First-principles data

## rhombohedral Nb2Cr3Mo [#166]
DFT-PBEsol results
cell volume per atom: 14.3 Å³/atom

## CBr3F [Pnma], at 3 GPa
HSE06+D3(BJ) results
cell volume per atom: 21.6 Å³/atom

## Ba2PtCu [R3m], -0.75% biaxial strain in the (0001) plane
DFT-r2SCAN results
cell volume per atom: 36.6 Å³/atom

## rhombohedral LiInO2 [#166]
ωB97X results
cell volume per atom: 13.5 Å³/atom

## orthorhombic Al5AsSe4 [#71]
DFT-r2SCAN results
cell volume per atom: 19.6 Å³/atom

## Zn2SiO4-II, pressurized to 5 GPa
DFT-PBEsol results
cell volume per atom: 11.0 Å³/atom
expt.: Zn2SiO4 (R-3) at ambient pressure: volume = 12.46 Å³/atom (diffraction)

## NaCl-type BaS, (111)-plane biaxial strain: +0.8%
MACE-MPA-0 (machine-learned potential) results
cell volume per atom: 34.1 Å³/atom
expt.: unstrained BaS (Fm-3m): volume = 32.58 Å³/atom (diffraction)

## orthorhombic Cd2HgSSe2 [#36]
SevenNet-l3i5 (machine-learned potential) results
cell volume per atom: 29.0 Å³/atom

## orthorhombic Cs4Mg2Cd2Sb3As [#42], pressurized to 1.5 GPa
DFT-r2SCAN results
cell volume per atom: 33.4 Å³/atom

## trigonal Pb4Sn2STe5 [#156]
MACE-MPA-0 (machine-learned potential) results
cell volume per atom: 33.2 Å³/atom

## orthorhombic NiCu8In5 [#38]
SOGGA results
cell volume per atom: 14.5 Å³/atom

## monoclinic Co2AgCu [#8]
EAM (force field) results
cell volume per atom: 13.1 Å³/atom

## trigonal Al3As2Sb [#164]
OFR2 results
cell volume per atom: 19.8 Å³/atom

## NiAs-type MgTe [#194], (0001)-plane biaxial strain: +3%
DFT (LDA) results
cell volume per atom: 26.6 Å³/atom
expt.: unstrained MgTe (P63mc): volume = 33.00 Å³/atom (diffraction)

## rhombohedral CoIr2Pd3 [#155]
SevenNet-0 (machine-learned potential) results
cell volume per atom: 14.3 Å³/atom

## hexagonal Hf6RhPb2 [#189]
PET-OMAD-S (machine-learned potential) results
cell volume per atom: 21.1 Å³/atom

## triclinic C7H7NO3Se [#2]
rVV10 results
cell volume per atom: 10.1 Å³/atom

## orthorhombic Au9CuAg2 [#65], pressurized to 16 GPa
EAM (force field) results
cell volume per atom: 15.2 Å³/atom

## orthorhombic MoCr5AlGa [#25], (001)-plane biaxial strain: -1.2%
DFT-r2SCAN results
cell volume per atom: 12.2 Å³/atom

## C6H10N2O4 [Ibam], at 4.5 GPa
CHGNet 0.3.0+D3(BJ) (machine-learned potential) results
cell volume per atom: 6.7 Å³/atom
expt.: C6H10N2O4 (Ibam) at ambient pressure: volume = 8.17 Å³/atom (293 K, diffraction)

## monoclinic Pb6CdSnS8 [#10]
DFT-PBEsol results
cell volume per atom: 24.6 Å³/atom

## trigonal GeSc4Se7 [#164], +1.5% strain applied along the [11-20] axis
r2SCAN+rVV10 results
cell volume per atom: 24.1 Å³/atom

## triclinic C4H12Br6O4Ta2 [#2], pressurized to 1.5 GPa
HSE06+D3(BJ) results
cell volume per atom: 13.2 Å³/atom
expt.: C4H12Br6O4Ta2 (P-1) at ambient pressure: volume = 14.38 Å³/atom (100 K, diffraction)

## TiCu2Al [Fm-3m]
SOGGA results
cell volume per atom: 13.2 Å³/atom
expt.: volume = 13.66 Å³/atom (diffraction)

## tetragonal Mg2GdLi [#139]
PBEsol+U results
cell volume per atom: 24.0 Å³/atom

## double perovskite Ba2ZnMoO6
MS-PBEl results
cell volume per atom: 13.7 Å³/atom

## rhombohedral Ag6SbPTe6 [#160]
DFT-PBEsol results
cell volume per atom: 26.9 Å³/atom

## rhombohedral AgScSeTe [#160]
PET-OMat-S+D3(BJ) (machine-learned potential) results
cell volume per atom: 24.5 Å³/atom

## trigonal CrMoN2 [#164]
PET-OMat-S (machine-learned potential) results
cell volume per atom: 9.3 Å³/atom

## tetragonal Ti2MnRh2PdGa2 [#115]
DFT-PBEsol results
cell volume per atom: 13.6 Å³/atom

## CrC [Fm-3m], -3% biaxial strain in the (001) plane
MACE-MPA-0 (machine-learned potential) results
cell volume per atom: 7.9 Å³/atom

## monoclinic Ni8Sb2P [#12]
DFT-HSE06 results
cell volume per atom: 12.3 Å³/atom